Computed values

Calculations on Gd7CoI12 (space group P1) (at 300 K) with r2SCAN+rVV10 yield a lattice thermal conductivity (a) of 0.63 W/(m K), a lattice thermal conductivity (b) of 0.63 W/(m K) and a lattice thermal conductivity (c) of 0.65 W/(m K). Experiment gives SnInAgSe4 (alloy, I-42d) a thermal conductivity of 0.47 W/(m K) (295 K). With r2SCAN+rVV10, we obtain for SnInAgSe<sub>4</sub> (space group Imma) (at 300 K) a lattice thermal conductivity of 1.8 W/(m K), an isotopically pure lattice thermal conductivity of 1.8 W/(m K), a lattice thermal conductivity in 100 nm grains of 1.1 W/(m K), a lattice thermal diffusivity of 1.1 mm²/s, an isochoric heat capacity of 1.55 MJ/(m³ K) and a heat capacity weighted anharmonic linewidth percent of frequency of 3.8. Calculations on BaMgMnS3 (space group Cmcm) (at 300 K) with r²SCAN yield a lattice thermal conductivity of 1.6 W/(m K), an isotopically pure lattice thermal conductivity of 1.6 W/(m K), a lattice thermal conductivity in 100 nm grains of 1.3 W/(m K), a lattice thermal diffusivity of 0.95 mm²/s, an isochoric heat capacity of 1.69 MJ/(m³ K) and a heat capacity weighted anharmonic linewidth percent of frequency of 4.4. With r²SCAN, we obtain for zinc molybdenum oxide (space group P2<sub>1</sub>/c) (at 300 K) a lattice thermal conductivity (a) of 1.8 W/(m K), a lattice thermal conductivity (b) of 1.4 W/(m K) and a lattice thermal conductivity (c) of 2.1 W/(m K). Calculations on Ca<sub>4</sub>GeSe<sub>5</sub> (space group I4) (at 300 K) with r2SCAN+rVV10 yield a lattice thermal conductivity of 2.4 W/(m K), an isotopically pure lattice thermal conductivity of 2.5 W/(m K), a lattice thermal conductivity in 100 nm grains of 1.9 W/(m K), a lattice thermal diffusivity of 1.6 mm²/s, an isochoric heat capacity of 1.56 MJ/(m³ K) and a heat capacity weighted anharmonic linewidth percent of frequency of 7.0. Calculations on TaInPdO<sub>6</sub> (space group P4<sub>2</sub>nm) (at 300 K) with r²SCAN yield a lattice thermal conductivity (a) of 16 W/(m K), a lattice thermal conductivity (b) of 16 W/(m K) and a lattice thermal conductivity (c) of 17 W/(m K). With r2SCAN+rVV10, we obtain for Al<sub>2</sub>Mg<sub>2</sub>Te<sub>2</sub>Se<sub>3</sub> (space group P-3m1) (at 600 K) a lattice thermal conductivity (a) of 2.2 W/(m K) and a lattice thermal conductivity (b) of 2.2 W/(m K). With r2SCAN+rVV10, we obtain for Ba<sub>2</sub>GeSe<sub>4</sub> (space group Ama2) (at 600 K) a lattice thermal conductivity (a) of 0.34 W/(m K), a lattice thermal conductivity (b) of 0.31 W/(m K) and a lattice thermal conductivity (c) of 0.35 W/(m K). With r²SCAN, we obtain for alpha-Ga<sub>5</sub>Fe<sub>6</sub> (at 600 K) (remark: metallic, and in good metals electrons carry most of the heat; the lattice part leaves out scattering by electrons, so may be too high) a lattice thermal conductivity (a) of 1.6 W/(m K), a lattice thermal conductivity (b) of 1.3 W/(m K) and a lattice thermal conductivity (c) of 1.3 W/(m K). With r²SCAN, we obtain for Zr<sub>4</sub>Sr<sub>4</sub>O<sub>11</sub> (space group P1) (at 300 K) a lattice thermal conductivity of 2.3 W/(m K), an isotopically pure lattice thermal conductivity of 2.3 W/(m K), a lattice thermal conductivity in 100 nm grains of 1.9 W/(m K), a lattice thermal diffusivity of 0.96 mm²/s, an isochoric heat capacity of 2.36 MJ/(m³ K) and a heat capacity weighted anharmonic linewidth percent of frequency of 4.6. With r2SCAN+rVV10, we obtain for In<sub>2</sub>NiSe<sub>4</sub> (space group P1) (at 600 K) a lattice thermal conductivity (a) of 0.92 W/(m K), a lattice thermal conductivity (b) of 0.97 W/(m K) and a lattice thermal conductivity (c) of 1.1 W/(m K). Calculations on DyK<sub>3</sub>Si<sub>2</sub>O<sub>7</sub> (space group P6<sub>3</sub>/mcm) (at 300 K) with r²SCAN yield a lattice thermal conductivity (a) of 1.1 W/(m K), a lattice thermal conductivity (b) of 1.1 W/(m K) and a lattice thermal conductivity (c) of 1.3 W/(m K).